First-principles data

According to GAM, CdHg4SeTe4 (No. 160) has a volume of 38 A^3/atom. At the r2SCAN level, Zr2PdGa (No. 123) shows a volume of 18 A^3/atom. At the PBEsol level, CaFeOS (No. 4) shows a volume of 17 A^3/atom. In the lab, CaFeOS (P63mc) shows a volume of 17.29 Å³/atom (293 K, diffraction). According to r2SCAN, TlIn4I2Br3 (Imm2) has a volume of 39 A^3/atom. According to PBEsol, Al3As2Sb (No. 156) (external pressure of 4 GPa) has a volume of 24 A^3/atom. According to HSE06, Zr3VRu4 (No. 229) has a volume of 16 A^3/atom. At the HSE06 level, Cs2TeCl4Br2 (No. 139) shows a volume of 36 A^3/atom. At the PET-MAD-S 1.6 (machine-learned potential) level, Ba4Ag2AsP (P2/m) shows a volume of 39 A^3/atom.